* rhombohedral potassium iodate (space group R3c): PET-OMAD-S (machine-learned potential) V/N 17 Å3/atom; vs lab value: KIO3 (P1): volume = 17.78 Å³/atom (diffraction)
* cubic Ga4Mn (space group Im-3m), biaxial ε_∥ = +1%, (001) plane: HISS V/N 18 Å3/atom
* tetragonal indium antimonate (space group I4_1/amd): PBEsol V/N 14 Å3/atom
* rhombohedral AlYCO (space group R-3m): PBEsol θ_D from elastic constants 682.0 K
* trigonal cadmium metaarsenate (space group P-31m), in the unit cell of MgAs2O6: GW (G₀W₀@r²SCAN) calculated smallest valence-to-conduction band gap at the same k-point 5.983 eV
* cubic AlIrHfMg (space group F-43m), in the unit cell of MgHfIrGa: PBEsol (remark: without LO-TO splitting) highest optical phonon frequency at Γ 331 cm-1
* tetragonal dilithium peroxide (space group P4_2/mnm), biaxial ε_∥ = -3%, (001) plane: HSE06 a-axis length 4.629 Å, c-axis lattice parameter 3.488 Å, calculated density 2.039 g/cc, avg. NN distance r_NN 1.699 Å, smallest first-neighbour distance of oxygen 1.491 Å, longest O–X distance (X = first-shell neighbor) 1.491 Å; vs lab value: unstrained LiO (P63/mmc): density = 2.297 g/cm³
* monoclinic Nb3CuO8 (space group C2/c): PBEsol (remark: without LO-TO splitting) highest optical phonon frequency at Γ 828 cm-1
* LaYSn2 (space group P4/mmm), on the lattice of LaYAl2: WC mean density of states in a window of roughly ±0.2 eV centred on E_F 1.293 states/eV per atom, ⟨v_F⟩ 3.128 10⁵ m/s
* rhombohedral TlLi2AsI6 (space group R-3): PBEsol conduction-band effective mass 0.47 m_0
* hexagonal InZr4AgC2 (space group P-6m2): HSE06 (remark: without LO-TO splitting) highest optical phonon frequency at Γ 578 cm-1
* double perovskite LuBa2SbO6: LDA (remark: doubtful: it includes the strain energy of another functional's geometry) E_form -3.1 eV atom⁻¹
* monoclinic Fr6H2BrCl3 (space group Cm), biaxial ε_∥ = -1.5%, (100) plane: HSE06 calculated E_g 3.6 eV
* trigonal YCdKF6 (space group P312): PET-MAD-S 1.6 (machine-learned potential) E_form -3.4 eV atom⁻¹
* tetragonal Al5Ni4Ti (space group P4/mmm): r2SCAN E_form -0.6 eV atom⁻¹
* cubic Al4NiCo3 (space group Im-3m): HSE06 (remark: doubtful) V/N 12 Å3/atom